First-principles data

When MgP₄ (magnesium tetraphosphide) (P2₁/c, #14) is calculated with DFT (r2SCAN), the mean atomic volume is 20 Å³/atom. Experimentally, MgP4 (P21/c) has a volume of 19.46 Å³/atom (diffraction).
When CaCuO₂ (C2/m, #12) is calculated with r²SCAN+U, the mean atomic volume is 12 Å³/atom.
When Sc3AsSe2 (C2/c) is calculated with DFT (r2SCAN), the mean atomic volume is 20 Å³/atom.
When Na4In3AlTe8 (P-4) is calculated with r²SCAN+rVV10, the mean atomic volume is 36 Å³/atom.
We ran r²SCAN+rVV10 on TlI-type tin(II) sulfide and found that its mean atomic volume is 24 Å³/atom. Experiment gives SnS (Pnma) a volume of 24.19 Å³/atom (diffraction).
We ran DFT (r2SCAN) on Cs₆PtBi₂ (R3̄m, #166) and found that its mean atomic volume is 48 Å³/atom.
We ran DFT (PBEsol) on Ti₃HgCd (I4mm, #107) and found that its mean atomic volume is 18 Å³/atom.
We ran r²SCAN+rVV10 on ReB₂S₄ (P1̄, #2) and found that its mean atomic volume is 16 Å³/atom.
We ran DFT (r2SCAN) on LiNbIr₆ (Fm3̄m, #225) and found that its mean atomic volume is 14 Å³/atom.
We ran r²SCAN+rVV10 on Ba2PdF6 (Cmce) and found that its mean atomic volume is 18 Å³/atom. As measured, Ba2PdF6 (Cmce) has a volume of 18.02 Å³/atom (diffraction).
When ScTi₂W₃C₆ (R3m, #160) is calculated with DFT (r2SCAN), the mean atomic volume is 10 Å³/atom.
When Tl₂Pd₃Se₄ (P2₁/c, #14) is calculated with hybrid DFT (HSE06), the mean atomic volume is 23 Å³/atom.
When Pr2MgNiO6 (P21/c) is calculated with DFT (r2SCAN), the mean atomic volume is 11 Å³/atom.
We ran hybrid DFT (HSE06) on Be3AlPSe3 (R3m) and found that its mean atomic volume is 18 Å³/atom.
We ran DFT (r2SCAN) on ZnPt₃O₇ (P6₃, #173) and found that its mean atomic volume is 12 Å³/atom.
We ran optB86b-vdW on PdTe2 (R-3m) and found that its mean atomic volume is 26 Å³/atom. Experimentally, PdTe2 (P-3m1) has a volume of 23.90 Å³/atom (113 K, diffraction).